DFT results

Calculations on trigonal TaTi3C2 (P-3m1) with r2SCAN yield a formation energy of -0.74 eV atom⁻¹. Calculations on orthorhombic ordered Ga0.8Al0.2P (Imm2) with r2SCAN (remark: without LO-TO splitting) yield a highest phonon wavenumber at q = 0 (without LO–TO splitting) of 445 cm-1. Calculations on CuAu-I-type IrMn (+1.5% uniaxial strain parallel to [001]) with r2SCAN yield a DOS within ~0.4 eV of E_F of 1.126 states/eV per atom, a Γ-point frequency of the computational cell's topmost phonon branch of 244.4 cm-1, a maximum local spin moment of 3.465 μ_B, a strain energy E_s of 1.645 meV/atom and a uniaxial stress (+ tensile, − compressive) of 2.252 GPa. Calculations on orthorhombic ordered Si0.5Ge0.125Sn0.375 (Cmm2) with GFN1-xTB (tight binding) yield a VRH Poisson's ratio of 0.340, a Vickers hardness H_V from an empirical formula of 3.680 GPa, a longitudinal sound velocity v_l (polycrystalline) of 4.697 km s⁻¹, a polycrystalline transverse sound velocity of 2.315 km s⁻¹ and a Θ_D (elastic) of 265.7 K. With DD-r²SCANH, we obtain for monoclinic Cu2CdSiS2Te2 (C2) a calculated energy gap of 1.73 eV. Calculations on ZnTe with DD-RSH-CAM yield a calculated smallest direct gap of 2.604 eV. Experiment gives it a band gap of 2.26 eV (cubic, 300 K). With LDA, we obtain for Hf2MoFe (Fm-3m) (remark: without LO-TO splitting) a highest phonon wavenumber at q = 0 (without LO–TO splitting) of 191 cm-1. With WC, we obtain for CuInTe2 (R3m) a DOS within ~0.2 eV of E_F of 0.142 states/eV per atom. With PET-OMat-S (machine-learned potential), we obtain for Ga3Al3P4As2 (P3m1) a lowest optical-branch frequency at the BZ center (negative for an imaginary mode) of 48.39 cm-1, an average lattice thermal conductivity at 300 K of 32.88 W/m-K, a κ_lat ⊥ c at 300 K of 37.64 W/m-K, a κ_L along the c axis at 300 K of 23.37 W/m-K and a mean phonon thermal conductivity κ_ph at 300 K, excluding phonon-isotope scattering of 33.54 W/m-K. Calculations on tetragonal ordered Cs0.5Rb0.5NaS (P4mm) with PBEsol (remark: without LO-TO splitting) yield a highest phonon wavenumber at q = 0 (without LO–TO splitting) of 221 cm-1. With HSE06, we obtain for triclinic CsSnGaF6 (P1) (-1.2% uniaxial strain parallel to [001]) (remark: doubtful: this method may have relaxed the cell to another structure than the given one; without LO-TO splitting) a highest phonon wavenumber at q = 0 (without LO–TO splitting) of 568 cm-1. With r²SCAN-L, we obtain for orthorhombic Sc2SnTe4 (Cmmm) a formation energy of -0.93 eV atom⁻¹. With HSE06, we obtain for orthorhombic ordered TiAuIn1.5Ga0.5 (Fmmm) a DOS within ~0.4 eV of E_F of 0.437 states/eV per atom, a polycrystalline shear modulus in the Voigt-Reuss-Hill approximation of 44.17 GPa, a Young's modulus (Voigt–Reuss–Hill average) of 117.2 GPa, a Γ-point frequency of the computational cell's topmost phonon branch of 253.2 cm-1, an excess enthalpy over a mechanical mixture of P4/mmm TiAuIn2 and P4/mmm TiAuGa2 of 25.36 meV/atom and a VRH Poisson's ratio of 0.326. With HISS+SOC, we obtain for trigonal WTi3N4 (P3m1) a calculated energy gap of 0.00 eV. Calculations on Ca3WO6 (C2/m) with r²SCAN+rVV10 yield a formation energy of -3.07 eV atom⁻¹. In experiments on Ca3WO6 (P21/c), the formation enthalpy is -2930.5 kJ/mol (298 K). With SOGGA, we obtain for orthorhombic FeSeS (Pmn21) a B_0 of 161 GPa. Calculations on trigonal PbGe8Si3 (P3m1) with r2SCAN yield a lowest optical-branch frequency at the BZ center (negative for an imaginary mode) of 33.70 cm-1. With HSE06, we obtain for Bi2AlO4F (C2/m) a calculated smallest direct gap of 4.287 eV. With r2SCAN, we obtain for CrB-type MoB (+3.6% biaxial strain parallel to (100)) (remark: without LO-TO splitting) a highest phonon wavenumber at q = 0 (without LO–TO splitting) of 610 cm-1. Calculations on cubic EuPo (Fm-3m) with PBEsol+SOC yield a DOS within ~0.4 eV of E_F of 2.290 states/eV per atom, a maximum local spin moment of 6.591 μ_B and a magnitude of the largest atomic orbital magnetic moment of 0.185 μ_B. With r2SCAN, we obtain for CsZn2GaSe4 (I222) a m_e* of 0.28 mₑ. Calculations on InGa3P3Sb (P3m1) (at 1 GPa) with PET-OMat-S (machine-learned potential) yield a lowest optical-branch frequency at the BZ center (negative for an imaginary mode) of 34.84 cm-1. Calculations on hexagonal BaNiCuSi (P-6m2) with PBEsol yield a formation energy of -0.37 eV atom⁻¹. With LDA, we obtain for D1a WNi4 a DOS within ~0.2 eV of E_F of 0.925 states/eV per atom. Calculations on rhombohedral YHfN2 (R-3m) with PET-OMat-S (machine-learned potential) yield a B_0 of 202 GPa. With r2SCAN, we obtain for alpha-quartz SiO2 (at 3 GPa) a c33 of 136.2 GPa, a c44 of 61.91 GPa, a VRH Poisson's ratio of 0.173, a longitudinal sound velocity v_l (polycrystalline) of 6.364 km s⁻¹, a polycrystalline transverse sound velocity of 4.002 km s⁻¹ and a Θ_D (elastic) of 575.4 K. In the lab, SiO2 (P3121) at ambient pressure shows a transverse speed of sound of 4.09 km/s (295 K, Voigt-Reuss-Hill average of measured elastic constants) and a Debye temperature of 567 K (from elastic constants, from Voigt-Reuss-Hill speeds of measured elastic constants). In the lab, SiO2 (quartz, P3121) at ambient pressure shows a Poisson's ratio of 0.08 and a longitudinal speed of sound of 5970 m/s (mean over crystal orientations). In the lab, SiO2 (α (trigonal), P3121) at ambient pressure shows a C33 of 106.1 GPa (single crystal, 298 K). In the lab, SiO2 (α-quartz, P3121) at ambient pressure shows a C44 of 57.3 GPa (single crystal). Calculations on monoclinic CsGeFBr2 (P21/m) with r2SCAN (remark: doubtful: two programs disagree under PBEsol) yield a Γ-point frequency of the computational cell's topmost phonon branch of 514.4 cm-1. With vdW-DF-C09, we obtain for rhombohedral ScFBrI (R3m) (remark: without LO-TO splitting) a highest phonon wavenumber at q = 0 (without LO–TO splitting) of 339 cm-1. With PBEsol, we obtain for monoclinic Ti7MnGe4 (C2/m) (-0.8% biaxial strain parallel to (001)) a calculated energy gap of 0.00 eV. With evGW0@r²SCAN, we obtain for KLaTi2O6 (Imm2) a calculated energy gap of 3.93 eV. With PBEsol, we obtain for rhombohedral ordered Zn0.2Hg0.8Te (R3m) an atomic volume of 33.2 Å3/atom. Calculations on tetragonal NbRu2Ni (P4/mmm) with PBEsol yield a c13 of 226.7 GPa, a c33 of 376.3 GPa, a c44 of 184.2 GPa, a VRH Poisson's ratio of 0.287, a longitudinal sound velocity v_l (polycrystalline) of 6.492 km s⁻¹ and a polycrystalline transverse sound velocity of 3.549 km s⁻¹.